Calculated properties

With HSE06, we obtain for rhombohedral Lu2AsBi [No. 166] (fixed La2AsBi cell) (remark: without LO-TO splitting) a top zone-centre optical mode of 116 1/cm. Calculations on tetragonal HfZr2Au [No. 123] with r2SCAN+SOC yield an average volume per atom of 21.2 Å³ per atom. With r2SCAN+D3(BJ), we obtain for 3R-tungsten disulfide [No. 160] (+2.4% (0001) biaxial strain) a strain energy of 19.00 meV/atom and an average in-plane normal stress (+ tensile, − compressive) of 6.910 GPa. Calculations on rock-salt chromium monocarbide (-1.6% (110) biaxial strain) with PBEsol (remark: without LO-TO splitting) yield a top zone-centre optical mode of 538 1/cm. With rev-vdW-DF2, we obtain for cubic copper(II) sulfide [No. 216] (remark: without LO-TO splitting) a top zone-centre optical mode of 272 1/cm. In experiments on CuS (hexagonal covellite, P63/mmc), the highest zone-centre phonon is 474.6 cm⁻¹ (powder, nanostructure, Raman spectroscopy). With EAM (force field), we obtain for Ta2Co [I4/mcm] (-1% biaxial strain in the (110) plane) a strain energy of 2.537 meV/atom and an average in-plane normal stress (+ tensile, − compressive) of -2.616 GPa. Calculations on HfPbSi2O8 [I-4m2] with PET-OMat-S (machine-learned potential) yield a C44 of 77.30 GPa, a ν_VRH of 0.299, a polycrystalline longitudinal elastic wave velocity v_l of 6.349 km/s, a v_t (polycrystal) of 3.396 km/s and a θ_D from elastic constants of 499.6 K. Calculations on orthorhombic Mn3Mo [No. 71] (-1.6% (001) biaxial strain) with optB86b-vdW yield a density of states within about 0.2 eV of the Fermi energy of 1.457 states/eV per atom, an average Fermi velocity of 2.367 10⁵ m/s, a spin polarization ratio near the Fermi energy of 46.46 % and a maximum local spin moment of 1.459 μB. Calculations on cubic Ta2VMo [No. 225] with AM05 (remark: without LO-TO splitting) yield a top zone-centre optical mode of 249 1/cm. Calculations on tetragonal CdInGaSnAs4 [No. 82] with rev-vdW-DF2 yield a v_t (polycrystal) of 1.648 km/s and a θ_D from elastic constants of 181.9 K. With MACE-MPA-0 (machine-learned potential), we obtain for cubic TaNi2In [No. 225] a lowest optical phonon frequency at Γ (imaginary shown as negative) of 110.0 1/cm. With AM05, we obtain for trigonal Ba2SH2 [No. 164] (3 GPa) a calculated band gap of 2.09 eV. With MACE-MPA-0 (machine-learned potential), we obtain for tetragonal BaLaMnO4 [No. 107] a shear modulus (VRH average) of 45.13 GPa, a Young's modulus (Voigt–Reuss–Hill average) of 115.2 GPa, a C11 of 154.5 GPa, a C12 of 54.00 GPa, a C13 of 66.01 GPa and a C33 of 101.7 GPa. With HSE06, we obtain for Ta2WIr [Fm-3m] (remark: without LO-TO splitting) a top zone-centre optical mode of 195 1/cm. With r2SCAN+rVV10, we obtain for triclinic FeC2N2S2 [No. 2] (remark: doubtful) a bulk modulus K of 26 GPa. Calculations on monoclinic B2Cl3I3 [No. 6] (4.5 GPa) with r2SCANh yield a calculated band gap of 3.39 eV. With rVV10, we obtain for trigonal NbWSe3Te [No. 156] a bulk modulus K of 45 GPa. Calculations on rhombohedral RbK2YI6 [No. 148] with HSE06 yield a heat of formation of -1.71 eV atom⁻¹. Calculations on rhombohedral CaLaAsS [No. 160] with HSE06 yield a calculated band gap of 1.21 eV. Calculations on hexagonal La2InCuSi2 [No. 187] with HSE06 yield an average volume per atom of 23.6 Å³ per atom. With MS-PBEl, we obtain for InAlP2 [I-42d] (-3% biaxial strain in the (001) plane) an average volume per atom of 22.5 Å³ per atom. Calculations on rhombohedral BaSrPdMg [No. 160] with r2SCAN+SOC yield a density of states within about 0.2 eV of the Fermi energy of 0.718 states/eV per atom. Calculations on half-Heusler LuPtBi with PBEsol yield an average volume per atom of 23.8 Å³ per atom. With PET-OMAD-S+D3(BJ) (machine-learned potential), we obtain for rhombohedral CsNaLiAs [No. 160] (remark: without LO-TO splitting) a top zone-centre optical mode of 337 1/cm. With HSE06, we obtain for rhombohedral In4Al3P4As3 [No. 160] a calculated band gap of 1.55 eV. Calculations on monoclinic Ge2P3N [No. 4] with PBEsol yield a mean nearest-neighbor distance d_NN(N) of 1.700 Å and a mean nearest-neighbor distance d_NN(P) of 2.008 Å. With HSE06, we obtain for orthorhombic LaAuSe2 [No. 58] (-4.5% (010) biaxial strain) a calculated band gap of 2.04 eV. With PBEsol, we obtain for double perovskite Ba2ErBiO6 a net spin moment of 0.30 μB/atom. Calculations on HfSn3O8 [P2/m] with PET-OMat-S (machine-learned potential) yield an average volume per atom of 12.7 Å³ per atom. Calculations on tetragonal Rh2Cd3AuZn6 [No. 107] with r2SCAN+SOC yield an average volume per atom of 15.8 Å³ per atom. With PBEsol, we obtain for monoclinic Zn2Sn3O8 [No. 12] an average volume per atom of 12.4 Å³ per atom. Calculations on YScIn2N4 [P4mm] with AM05 (remark: without LO-TO splitting) yield a top zone-centre optical mode of 604 1/cm.